Simulation summary

ordered Cs<sub>0.75</sub>Li<sub>0.25</sub>F [C2/m] by r2SCAN meta-GGA => magnetic moment 0.0 μ_B/atom
Pt2Te3 [R-3m] by optB86b-vdW => E<sub>f</sub> -0.4 eV/atom
LiTiNS [Pmmn] by r²SCAN+rVV10 => crystal density 3.08 g cm⁻³, energy relative to competing phases 56 meV per atom, cohesion energy 5.20 eV/atom
CsHSe<sub>2</sub>V<sub>2</sub> [P4/mmm] by r²SCAN+rVV10 => magnetic moment 0.0 μ_B/atom
ClCuHO [P2<sub>1</sub>] by r²SCAN+rVV10 => maximum local magnetic moment 0.64 μ_B, saturation magnetisation μ_0M_s 0.00 T, lowest energy among non-FM spin configurations, referenced to FM -3 meV per magnetic atom
CsIO<sub>3</sub> [R3m] by HSE06 hybrid DFT => theoretical direct band gap 4.11 eV; vs experiment: band gap 4.2 eV (powder)
PtZr (111) [Cmcm] by r2SCAN meta-GGA => WF 4.0 eV
MnO<sub>4</sub>V [P-42<sub>1</sub>m] by r2SCAN meta-GGA => crystal density 4.96 g cm⁻³, cohesion energy 5.54 eV/atom
Li2AgF4 [P21/c] by the learned potential PET-MAD, at its own relaxed structure and not DFT's => MLIP-relaxed volume 12.62 Å³ per atom, MLIP formation energy (MLIP-relaxed structures) -2.304 eV/atom, energy relative to competing phases from a machine-learning potential at its own optimized geometries 71 meV per atom
Ba2Mn3Sb2O2 [I4/mmm] by r2SCAN meta-GGA => E<sub>f</sub> -1.5 eV/atom
F<sub>13</sub>K<sub>3</sub>Mn<sub>2</sub>Sc<sub>2</sub> [I4/mmm] by r²SCAN+U => E<sub>f</sub> -3.5 eV/atom
Co<sub>2</sub>Cs<sub>2</sub>O<sub>5</sub> [Cmce] by r²SCAN+rVV10 => magnetic moment 0.0 μ_B/atom
BH<sub>5</sub>Mg [I2<sub>1</sub>2<sub>1</sub>2<sub>1</sub>] by HSE06 hybrid DFT => theoretical VBM–CBM gap 6.5 eV
Cr<sub>4</sub>Cu<sub>3</sub>O<sub>12</sub>Y [Im-3] by r²SCAN+U => maximum spin polarization of the current over all directions 0.0 %, maximum altermagnetic spin splitting 0.00 eV, average altermagnetic (AM) splitting of opposite-spin bands 0.000 eV, energy of the lowest non-altermagnetic order relative to the lowest altermagnetic order -38.4 meV per magnetic atom
LaO<sub>6</sub>OsTi [Cmm2] by r2SCAN meta-GGA => E<sub>f</sub> -2.6 eV/atom
F<sub>6</sub>RuTi [R-3] by r2SCAN meta-GGA => theoretical VBM–CBM gap 0.9 eV
Cl<sub>3</sub>CrCs [C2/c] by r²SCAN+U => crystal density 3.36 g cm⁻³, energy relative to competing phases -24 meV per atom
Ba<sub>6</sub>O<sub>11</sub>V<sub>2</sub> [Pm] by r2SCAN meta-GGA => magnetic moment 0.0 μ_B/atom
CCa<sub>2</sub>La<sub>2</sub> [R-3m] by r²SCAN+rVV10 => cell volume per atom 33 Å³ per atom
F<sub>6</sub>LuTl [P2<sub>1</sub>/m] by r2SCAN meta-GGA => magnetic moment 0.0 μ_B/atom
AsI<sub>3</sub> [R-3] by HSE06+D3 => magnetic moment 0.0 μ_B/atom
CsF<sub>6</sub>HgTl [P312] by HSE06 hybrid DFT => theoretical direct band gap 4.39 eV
C<sub>2</sub>LuO<sub>6</sub>Tl [P321] by PBE0 => theoretical direct band gap 6.05 eV, crystal density 5.92 g cm⁻³, energy relative to competing phases 46 meV per atom
ordered Cs<sub>0.8</sub>Rb<sub>0.2</sub>Au [P4/m] by DFT (PBE) => magnetic moment 0.0 μ_B/atom